{"compound": "AgCuIn₂S₄", "space_group": "P1", "method": "hybrid DFT (HSE06)", "calculated VBM–CBM gap [eV]": 0.56}
{"compound": "C₂MgZr₃", "space_group": "P6₃/mmc", "method": "SOGGA", "calculated VBM–CBM gap [eV]": 0.00}
{"compound": "FeNiPd", "space_group": "C2/m", "method": "hybrid DFT (HSE06)", "remark": "doubtful: it relaxed to a cell whose proportions differ from the given one's by over 8%", "calculated VBM–CBM gap [eV]": 0.00}
{"compound": "Cd₂Hg₂S₇SeZn₄", "space_group": "Pm", "system": "under +4.5% shear between [010] and [001]", "method": "SCAN", "calculated VBM–CBM gap [eV]": 0.98}
{"compound": "ordered LaP₀.₅As₀.₅", "space_group": "Imma", "method": "DFT (PBEsol)", "calculated VBM–CBM gap [eV]": 0.00}
{"compound": "Ca₂InLaS₄", "space_group": "Cmmm", "method": "r2SCANh", "calculated VBM–CBM gap [eV]": 1.28}
{"compound": "AuZn", "space_group": "P4/mmm", "system": "in the TaAu lattice", "method": "hybrid DFT (HSE06)", "calculated VBM–CBM gap [eV]": 0.00, "experiment": "unstrained AuZn (CsCl type, Pm-3m): band gap = 0 eV (a metal, no gap)"}
{"compound": "delafossite AgAlO₂", "space_group": "R3̄m", "system": "-2.4% strain applied along the [11̄00] axis", "method": "DFT (PBEsol)", "calculated VBM–CBM gap [eV]": 1.44, "experiment": "unstrained AgAlO2 (3-layer polytype, R-3m): band gap = 3.2 eV (powder, diffuse reflectance)"}
{"compound": "AgCa₂ScTe₄", "space_group": "P2/m", "method": "DFT (PBEsol)", "calculated VBM–CBM gap [eV]": 0.00}
{"compound": "In₃La₂S₆Y", "space_group": "C2/m", "system": "(010) biaxial strain, ε = +2.25%", "method": "HSE12", "calculated VBM–CBM gap [eV]": 2.24}
{"compound": "tetragonal AgInSe₂", "system": "+1.6% strain applied along the [001] axis", "method": "hybrid DFT (HSE06)", "calculated VBM–CBM gap [eV]": 0.99, "experiment": "unstrained AgInSe2 (chalcopyrite, I-42d): band gap = 1.24 eV"}
{"compound": "1T-NbSe₂", "system": "-1.2% strain applied along the [112̄0] axis", "method": "r2SCAN+rVV10", "calculated VBM–CBM gap [eV]": 0.00, "experiment": "unstrained NbSe2 (trigonal prismatic polymorph): band gap = 0 eV (a metal, no gap)"}
{"compound": "Ga₂Se₂Te", "space_group": "I4₁md", "system": "(100) biaxial strain, ε = -1%", "method": "DD-PBE0", "calculated VBM–CBM gap [eV]": 2.55}
{"compound": "BaLiSSe₂Y", "space_group": "Cmcm", "system": "in the BaScLiSSe₂ lattice", "method": "hybrid DFT (HSE06)", "calculated VBM–CBM gap [eV]": 2.19}
{"compound": "GaGeMo₃Nb₃", "space_group": "R3", "method": "DFT (PBEsol)", "calculated VBM–CBM gap [eV]": 0.00}
{"compound": "GeS₂Se₂Sn", "space_group": "Cm", "system": "in the TiSnS₂Se₂ lattice", "method": "r2SCAN+D3(BJ)", "calculated VBM–CBM gap [eV]": 0.58}
{"compound": "α-O₂Se", "system": "-3.6% strain applied along the [100] axis", "method": "evGW0@r2SCAN", "calculated VBM–CBM gap [eV]": 5.62}
{"compound": "Ge₂Mo", "space_group": "P6₂22", "system": "(0001) biaxial strain, ε = +0.75%", "method": "vdW-DF3-opt2", "calculated VBM–CBM gap [eV]": 0.00, "experiment": "unstrained Ge2Mo (phase not stated): band gap = 0 eV (metallic, no gap)"}
{"compound": "rhombohedral S₂W", "system": "under +4.5% shear between [11̄00] and [112̄0]", "method": "r2SCAN+D3(BJ)", "calculated VBM–CBM gap [eV]": 1.15, "experiment": "unstrained S2W (3R, R3m): optical gap = 2.07 eV"}
{"compound": "Au₄PtSr", "space_group": "P6̄m2", "method": "PBEsol+SOC", "calculated VBM–CBM gap [eV]": 0.00}
{"compound": "xenotime-type O₄PSc", "system": "+1.6% strain applied along the [100] axis", "method": "hybrid DFT (HSE06)", "calculated VBM–CBM gap [eV]": 6.65, "experiment": "unstrained O4PSc (I41/amd): optical gap = 7.5 eV (powder, exciton peak in VUV luminescence excitation spectrum)"}
{"compound": "Co4Cu3", "space_group": "I4/mmm", "method": "hybrid DFT (HSE06)", "calculated VBM–CBM gap [eV]": 0.00}
{"compound": "LuSc2ZnN", "space_group": "P4/mmm", "method": "hybrid DFT (HSE06)", "calculated VBM–CBM gap [eV]": 0.00}
{"compound": "In6TaVO8", "space_group": "Pmm2", "method": "DFT (PBEsol)", "calculated VBM–CBM gap [eV]": 1.06}
{"compound": "Ge₄HfNb₄Ti₂Zr", "space_group": "Amm2", "system": "pressure: 8 GPa", "method": "TM", "calculated VBM–CBM gap [eV]": 0.00}
{"compound": "AuCsTe₃U", "space_group": "Cmcm", "method": "hybrid DFT (HSE06)", "remark": "doubtful", "calculated VBM–CBM gap [eV]": 1.10}
{"compound": "Se₂SnZn", "space_group": "P3m1", "method": "r2SCAN+D3(BJ)", "calculated VBM–CBM gap [eV]": 0.74}
{"compound": "BPt", "space_group": "I4₁/amd", "method": "DFT (PBEsol)", "calculated VBM–CBM gap [eV]": 0.00}
{"compound": "C₃NbTi₂W", "space_group": "Cm", "system": "ε_biax = +2.4% in the (001) plane, all other strains zero", "method": "DFT (r2SCAN)", "calculated VBM–CBM gap [eV]": 0.00}
{"compound": "TaNb5C3S6", "space_group": "Cm", "method": "optB86b-vdW", "calculated VBM–CBM gap [eV]": 0.00}
{"compound": "Ba2RuCdN", "space_group": "P4/mmm", "method": "DFT (PBEsol)", "calculated VBM–CBM gap [eV]": 0.00}
{"compound": "Ba₄Pt", "space_group": "Pm3̄m", "system": "(001) biaxial strain, ε = +0.75%", "method": "r2SCAN-L", "calculated VBM–CBM gap [eV]": 0.00}